Simulation summary

1. Co3NiSi4 (R3, No. 146), uniaxially strained by -1.2% along [0001]: PET-MAD-S 1.6 (machine-learned potential) cell volume per atom 10.5 Å3/atom
2. trigonal Se (P3221, No. 154): MACE-MPA-0+D3(BJ) (machine-learned potential) (remark: doubtful: it relaxed to a cell whose proportions differ from the given one's by over 8%) cell volume per atom 28.7 Å3/atom; vs experiment: volume = 27.26 Å³/atom (diffraction)
3. rock-salt TiN (Fm-3m), +0.75% biaxial strain in the (001) plane: DFT (PBEsol) cell volume per atom 9.4 Å3/atom; vs experiment: unstrained TiN (Fm-3m): volume = 9.51 Å³/atom (diffraction)
4. HgTe (F-43m), +2.4% uniaxial strain along [001]: PBE+D3(BJ) cell volume per atom 35.2 Å3/atom; vs experiment: unstrained HgTe (F-43m): volume = 34.01 Å³/atom (diffraction)
5. Pt2Au2CdGe (P-6m2, No. 187), P = 1.5 GPa: PET-OMat-S (machine-learned potential) cell volume per atom 17.3 Å3/atom
6. ordered Hf0.25Zr0.25Ti0.5O2 (P2, No. 3): MACE-MPA-0 (machine-learned potential) cell volume per atom 11.6 Å3/atom
7. Al2TiO5 (Cmc21, No. 36), uniaxially strained by +2% along [010]: DFT (PBEsol) cell volume per atom 10.3 Å3/atom
8. Al2B2N3Sb (P3m1, No. 156), P = 5 GPa: PET-OMAD-S (machine-learned potential) cell volume per atom 10.8 Å3/atom
9. Au3In4Sn2 (P-3m1, No. 164): DFT (r2SCAN) cell volume per atom 24.2 Å3/atom
10. NiAg2Cu4 (I4mm), -1.5% biaxial strain in the (001) plane: EAM (force field) cell volume per atom 13.5 Å3/atom
11. H-phase Ti2AlC: DFT (PBEsol) cell volume per atom 13.6 Å3/atom
12. Ge2Bi2Te5 (Cm), -1.6% biaxial strain in the (001) plane: DFT (PBEsol) cell volume per atom 30.6 Å3/atom
13. ordered Hf0.5Zr0.5O2 (P-4m2, No. 115): DFT (r2SCAN) cell volume per atom 11.1 Å3/atom
14. Nb2Se5 (I4/mmm, No. 139): AM05 cell volume per atom 39.5 Å3/atom
15. Hf4PtSi3 (Pm, No. 6), (001)-plane biaxial strain: +1.5%: DFT (PBE) cell volume per atom 18.2 Å3/atom
16. TiPbCSn (P3m1, No. 156), P = 4 GPa: MACE-MPA-0 (machine-learned potential) cell volume per atom 20.3 Å3/atom